Mg3RbCs2H9 (R-3m) / HSE / lattice constant a: 6.152 Å / lattice constant c: 22.21 Å / density: 2.965 g/cm³ / mean distance to the nearest neighbour: 2.220 Å / shortest distance from Rb to its first shell of neighbours: 3.076 Å / longest distance from Rb to its first shell of neighbours: 3.159 Å
ordered Al0.25Ga0.75P0.5Sb0.5 (C2), -1% (100) biaxial strain / r²SCAN / lattice constant a: 12.96 Å / lattice constant b: 5.747 Å / lattice constant c: 5.745 Å / density: 4.689 g/cm³ / mean distance to the nearest neighbour: 2.439 Å / shortest distance from Sb to its first shell of neighbours: 2.622 Å
AlCoMn2 (F-43m) / r²SCAN / lattice constant a: 5.906 Å / density: 6.311 g/cm³ / mean distance to the nearest neighbour: 2.558 Å / shortest distance from Al to its first shell of neighbours: 2.558 Å / longest distance from Al to its first shell of neighbours: 2.558 Å; vs experiment: a = 5.798 Å (polycrystal, powder X-ray diffraction)
Al3InSe4 (Pm-3m) / GGA-PBEsol / lattice constant a: 5.525 Å / density: 5.039 g/cm³ / mean distance to the nearest neighbour: 2.762 Å / shortest distance from Al to its first shell of neighbours: 2.762 Å / longest distance from Al to its first shell of neighbours: 2.762 Å
Ta2Pt (P4/nmm) / r²SCAN / lattice constant a: 3.358 Å / lattice constant c: 9.124 Å / density: 17.98 g/cm³ / mean distance to the nearest neighbour: 2.737 Å / mean distance from Ta to its 14 nearest neighbours: 3.022 Å
BeHg3S4 (I-42m) / HSE / lattice constant a: 5.651 Å / lattice constant c: 11.19 Å / density: 6.870 g/cm³ / mean distance to the nearest neighbour: 2.289 Å / shortest distance from Hg to its first shell of neighbours: 2.550 Å / longest distance from Hg to its first shell of neighbours: 2.577 Å
ordered Hg0.5Zn0.5Te (I-42d), under 1.5 GPa / HSE / lattice constant a: 6.292 Å / lattice constant c: 12.51 Å / density: 6.988 g/cm³ / mean distance to the nearest neighbour: 2.680 Å / shortest distance from Te to its first shell of neighbours: 2.638 Å / longest distance from Te to its first shell of neighbours: 2.807 Å
Ga3NAs2 (P3m1), at 3 GPa / GGA-PBEsol / lattice constant a: 3.696 Å / lattice constant c: 9.176 Å / density: 5.705 g/cm³ / mean distance to the nearest neighbour: 2.181 Å / shortest distance from As to its first shell of neighbours: 2.340 Å / longest distance from As to its first shell of neighbours: 2.423 Å
Mg3NSb (Pm-3m), at 4 GPa / r²SCAN / lattice constant a: 4.279 Å / density: 4.422 g/cm³ / mean distance to the nearest neighbour: 2.317 Å / shortest distance from Sb to its first shell of neighbours: 3.026 Å / longest distance from Sb to its first shell of neighbours: 3.026 Å / change in volume: -4.107 %
TaCs3O2S2 (Imm2) / r²SCAN / lattice constant a: 6.766 Å / lattice constant b: 10.91 Å / density: 3.952 g/cm³ / mean distance to the nearest neighbour: 2.448 Å / shortest distance from O to its first shell of neighbours: 1.811 Å / longest distance from O to its first shell of neighbours: 1.811 Å
Sn2Zn3S3Se2 (R3m), under 2 GPa / GGA-PBEsol / lattice constant a: 3.766 Å / lattice constant c: 47.08 Å / density: 5.923 g/cm³ / mean distance to the nearest neighbour: 2.593 Å / mean distance from the Zn site to its 6 nearest neighbours: 2.579 Å
NiSi2P3 (Imm2) / r²SCAN / lattice constant a: 3.508 Å / lattice constant b: 11.08 Å / lattice constant c: 5.290 Å / density: 3.355 g/cm³ / mean distance to the nearest neighbour: 2.208 Å / shortest distance from P to its first shell of neighbours: 2.171 Å; vs experiment: a = 3.505, b = 11.071, c = 5.307 Å (X-ray diffraction, on the paper's own axes)
AgIn4LaS8 (R3m) / r²SCAN / lattice constant a: 7.789 Å / lattice constant c: 19.50 Å / density: 4.679 g/cm³ / mean distance to the nearest neighbour: 2.559 Å
TiF (R-3m) / r²SCAN+D3(BJ) / lattice constant a: 2.945 Å / lattice constant c: 20.58 Å / density: 4.311 g/cm³ / mean distance to the nearest neighbour: 2.091 Å / shortest distance from F to its first shell of neighbours: 2.091 Å / longest distance from F to its first shell of neighbours: 2.091 Å
BiSc2KO6 (R3), under 8 GPa / r²SCAN / lattice constant a: 5.511 Å / lattice constant c: 14.54 Å / density: 5.652 g/cm³ / mean distance to the nearest neighbour: 2.088 Å
ordered RuCuZn1.5Cd0.5 (Fmmm), -1% (001) biaxial strain / r²SCAN / lattice constant a: 6.711 Å / lattice constant b: 7.824 Å / lattice constant c: 8.264 Å / density: 9.764 g/cm³ / mean distance to the nearest neighbour: 2.577 Å / shortest distance from Zn to its first shell of neighbours: 2.577 Å
gamma-AlTi / r²SCAN / lattice constant a: 2.814 Å / lattice constant c: 4.054 Å / density: 3.870 g/cm³ / mean distance to the nearest neighbour: 2.814 Å / shortest distance from Ti to its first shell of neighbours: 2.814 Å / longest distance from Ti to its first shell of neighbours: 2.841 Å; vs experiment: AlTi (tetragonal P4/mmm): a = 2.826, c = 4.074 Å (phase in multiphase Dy-doped Ti-Al alloy, XRD Rietveld refinement); AlTi (γ, P4/mmm): density = 3.83 g/cm³
GaIn2P3 (I-4m2), under 4 GPa / r²SCAN / lattice constant a: 3.992 Å / lattice constant c: 17.08 Å / density: 4.786 g/cm³ / mean distance to the nearest neighbour: 2.429 Å / shortest distance from P to its first shell of neighbours: 2.363 Å / longest distance from P to its first shell of neighbours: 2.502 Å
CoTiSi (P4/nmm), under 15 GPa / r²SCAN / lattice constant a: 3.514 Å / lattice constant c: 5.946 Å / density: 6.102 g/cm³ / mean distance to the nearest neighbour: 2.348 Å / shortest distance from Si to its first shell of neighbours: 2.248 Å / longest distance from Si to its first shell of neighbours: 2.248 Å
CoNbTiSi2 (I-4m2), under 7.5 GPa / r²SCAN / lattice constant a: 3.659 Å / lattice constant c: 10.89 Å / density: 5.830 g/cm³ / mean distance to the nearest neighbour: 2.426 Å / shortest distance from Nb to its first shell of neighbours: 2.439 Å / longest distance from Nb to its first shell of neighbours: 2.587 Å
ordered GeS0.25Se0.5Te0.25 (R3m) / r²SCAN / lattice constant a: 3.949 Å / lattice constant c: 42.96 Å / density: 5.223 g/cm³ / mean distance to the nearest neighbour: 2.645 Å
Sc2CaB2O7 (R32), under 2 GPa / r²SCAN / lattice constant a: 4.979 Å / lattice constant c: 25.28 Å / density: 2.420 g/cm³ / mean distance to the nearest neighbour: 1.579 Å / mean distance from the Sc site to its 4 nearest neighbours: 1.978 Å
CuRhZrSc (F-43m) / r²SCAN / lattice constant a: 6.503 Å / density: 7.309 g/cm³ / mean distance to the nearest neighbour: 2.816 Å / shortest distance from Zr to its first shell of neighbours: 2.816 Å / longest distance from Zr to its first shell of neighbours: 2.816 Å
ordered PbSe0.8Te0.2 (Immm) / GGA-PBEsol / lattice constant a: 4.360 Å / lattice constant b: 6.186 Å / lattice constant c: 21.81 Å / density: 8.353 g/cm³ / mean distance to the nearest neighbour: 3.053 Å
Cu4Co (C2/m) / GGA-PBEsol / lattice constant a: 4.318 Å / lattice constant b: 2.493 Å / lattice constant c: 10.42 Å / density: 9.356 g/cm³ / mean distance to the nearest neighbour: 2.493 Å / mean distance from Cu to its 12 nearest neighbours: 2.507 Å
Zn3AuPd2 (P4/mmm) / r²SCAN / lattice constant a: 2.950 Å / lattice constant c: 10.01 Å / density: 11.55 g/cm³ / mean distance to the nearest neighbour: 2.652 Å / shortest distance from Au to its first shell of neighbours: 2.749 Å / longest distance from Au to its first shell of neighbours: 2.950 Å
NiPt2Fe (Cmmm) / r²SCAN / lattice constant a: 5.452 Å / lattice constant b: 5.455 Å / lattice constant c: 3.639 Å / density: 15.49 g/cm³ / mean distance to the nearest neighbour: 2.651 Å / mean distance from Fe to its 12 nearest neighbours: 2.676 Å; vs experiment: NiPt2Fe (ferronickelplatinum, P4/mmm): density = 15.39 g/cm³ (calculated from X-ray cell)
half-Heusler HfPdSn (F-43m), at 1 GPa / r²SCAN / lattice constant a: 6.303 Å / density: 10.71 g/cm³ / mean distance to the nearest neighbour: 2.729 Å / shortest distance from Pd to its first shell of neighbours: 2.729 Å / longest distance from Pd to its first shell of neighbours: 2.729 Å / change in volume: -0.715 %; vs experiment: HfPdSn (F-43m) at ambient pressure: a = 6.299 Å (diffraction)
ordered Sn0.4Si0.2Ge0.4 (R3m), under 4 GPa / r²SCAN / lattice constant a: 4.143 Å / lattice constant c: 51.26 Å / density: 5.371 g/cm³ / mean distance to the nearest neighbour: 2.495 Å / shortest distance from Sn to its first shell of neighbours: 2.534 Å / longest distance from Sn to its first shell of neighbours: 2.751 Å
N2S3O (Cc), at 8 GPa / r²SCAN+D3(BJ) / lattice constant a: 6.851 Å / lattice constant b: 8.245 Å / lattice constant c: 6.696 Å / density: 2.775 g/cm³ / mean distance to the nearest neighbour: 1.545 Å / shortest distance from N to its first shell of neighbours: 1.551 Å; vs experiment: N2S3O (Cc): a = 7.617, b = 9.23, c = 7.05 Å (93 K, X-ray diffraction, on the paper's own axes)
PtCoW (Imm2), +2% [010] uniaxial strain / r²SCAN / lattice constant a: 2.686 Å / lattice constant b: 3.777 Å / lattice constant c: 8.102 Å / density: 17.69 g/cm³ / mean distance to the nearest neighbour: 2.625 Å / shortest distance from Pt to its first shell of neighbours: 2.623 Å
ordered Mg0.8Zn0.2O (Immm), -1% (010) biaxial strain / r²SCAN / lattice constant a: 2.950 Å / lattice constant b: 4.241 Å / lattice constant c: 14.75 Å / density: 4.367 g/cm³ / mean distance to the nearest neighbour: 2.079 Å / shortest distance from O to its first shell of neighbours: 2.065 Å